DFT results

We ran DFT-HSE06 on a sheet of SnSe in P21/m (1 layer) (remark: doubtful: the cells may differ in a second way, such as a distortion that only some of them made, so their differences needn't come from the stated change) and found that its theoretical band gap is 1.4 eV. In experiments on SnSe (alpha phase monolayer, staggered black-phosphorus type, Pnma), the band gap is 2.12 eV (monolayer, film, 4.2 K, scanning tunneling spectroscopy).
When a thin film exposing the (010) face of Ba3Cu2O5 (film thickness ~8 Å, plane indexed on the ordered lattice, Sr replacing the outermost Ba atoms) is calculated with DFT-PBEsol (remark: doubtful: the gap is so narrow that the bands may be crossed or inverted), the theoretical band gap is 0.1 eV.